When tetragonal Cd1 Hg1 Se4 Zn2 in P-42m, no. 111 is calculated with evGW0@r2SCAN, the calculated band gap is 1.25 eV.

We ran hybrid DFT (HSE06) on Pb5S2Se3 in R-3m and found that its calculated band gap is 0.78 eV.

We ran HISS+SOC on chalcopyrite CuBSe2 ((100) biaxial strain, ε = -3%) and found that its calculated band gap is 2.47 eV.

We ran HISS on orthorhombic Ru1 Ta2 in Fmmm, no. 69 and found that its calculated band gap is 0.00 eV.

When rhombohedral Cd1 Mg1 S4 Zn2 in R3m, no. 160 (uniaxial strain ∥ [11-20]: -2.4%) is calculated with hybrid DFT (HSE06), the calculated band gap is 2.72 eV.

We ran DFT (r2SCAN) on rhombohedral Bi1 Na1 O6 Sc2 in R3, no. 146 (under 8 GPa) and found that its calculated band gap is 2.49 eV.

When tetragonal Au2 In1 Ni1 in P4/mmm, no. 123 (constrained to the PdAu2In lattice) is calculated with PBEsol+DMFT, the calculated band gap is 0.00 eV.

When trigonal Al3 Ga2 In1 Sb6 in P3m1, no. 156 (under 2 GPa) is calculated with DFT (PBEsol), the calculated band gap is 0.17 eV.

When rhombohedral Ga1 In1 Se6 Zn3 in R3m, no. 160 is calculated with hybrid DFT (HSE06) (remark: doubtful: the cells may differ in a second way, such as a distortion that only some of them made, so their differences needn't come from the stated change), the calculated band gap is 0.00 eV.

When ScAl3N4 in P3m1 (-2% biaxial strain in the (0001) plane) is calculated with mTASK, the calculated band gap is 4.22 eV.

When half-Heusler TiPtGe ((110) biaxial strain, ε = +1.5%) is calculated with DFT (r2SCAN), the calculated band gap is 0.95 eV.

When orthorhombic Ba1 O3 Sr2 in Immm, no. 71 is calculated with DD-r2SCANH, the calculated band gap is 4.87 eV.

We ran hybrid DFT (HSE06) on MnIr3 in P2/m and found that its calculated band gap is 0.00 eV.

When Ga2Te5 in I4/m is calculated with DFT (r2SCAN), the calculated band gap is 1.30 eV. In experiments on Ga2Te5 (I4/m), the smallest direct gap is 1.36 eV (film, optical absorption corrected for scattering).

We ran CAM-B3LYP on trigonal Cd3 Mg3 Se5 Te1 in P3m1, no. 156 and found that its calculated band gap is 4.39 eV.

We ran hybrid DFT (HSE06) on tetragonal Se8 Si2 Ta1 Y1 in I-4m2, no. 119 and found that its calculated band gap is 0.99 eV.

When orthorhombic F2 La1 S2 Sb1 in Pmn21, no. 31 is calculated with DD-r2SCANH, the calculated band gap is 3.04 eV.

When monoclinic Ca1 Ge2 In2 in C2/m, no. 12 is calculated with BEEF-vdW, the calculated band gap is 0.00 eV.

We ran DFT (r2SCAN) on cubic PdSi (palladium monosilicide) in Pm-3m, no. 221 and found that its calculated band gap is 0.00 eV. Experimentally, PdSi (B31, Pnma) has a band gap of 0 eV (a metal, no gap).

When orthorhombic Hf1 Nb4 in Fmmm, no. 69 is calculated with hybrid DFT (HSE06), the calculated band gap is 0.00 eV.

When BiGaSe2Te in P21/m (at 3 GPa) is calculated with r2SCAN+D3(BJ), the calculated band gap is 0.18 eV.

When tetragonal MnGa2Se4 (manganese gallium selenide) in I-42m, no. 121 is calculated with hybrid DFT (HSE06), the calculated band gap is 1.90 eV. When MnGa2Se4 (I-4) is measured, the band gap is 2.5 eV (single crystal, 298 K, optical absorption edge).

When hexagonal C1 Ge1 Si2 in P63mc, no. 186 ((0001) plane strained biaxially by -2.25%, remaining dimensions unchanged) is calculated with hybrid DFT (HSE06), the calculated band gap is 0.00 eV.

We ran DFT (PBEsol) on V2Ru2CoPt3 in Fmmm and found that its calculated band gap is 0.00 eV.

We ran HISS on MnPbAl2 in I4/mmm (on the lattice of MnGaAl2) and found that its calculated band gap is 0.00 eV.

We ran LDA (VWN) on tetragonal Ga2 Zn1 Zr1 in P4/mmm, no. 123 (under 1.5 GPa) and found that its calculated band gap is 0.00 eV.

We ran DSH on BeZn3Te4 in I-42m (+2% biaxial strain in the (001) plane) and found that its calculated band gap is 2.89 eV.

We ran hybrid DFT (HSE06) on trigonal N3 Ta1 V2 in P31m, no. 157 and found that its calculated band gap is 0.00 eV.

We ran DFT-LDA on tetragonal In2 La3 Zn1 in P4/mmm, no. 123 ((001) biaxial strain, ε = +0.75%) and found that its calculated band gap is 0.00 eV.

We ran hybrid DFT (HSE06) on hexagonal Nb1 Pd1 Si1 in P63/mmc, no. 194 and found that its calculated band gap is 0.00 eV.

We ran hybrid DFT (HSE06) on tetragonal LiAlSe2 (lithium aluminum selenide) in I-42d, no. 122 and found that its calculated band gap is 3.97 eV. Experimentally, LiAlSe2 (Pna21) has a band gap of 3.6 eV (powder, optical band gap).

We ran r2SCAN+D4 on rhombohedral Cd3 Mg2 Se5 in R-3m, no. 166 (+5.4% shear deformation between [1-100] and [11-20]) and found that its calculated band gap is 0.61 eV.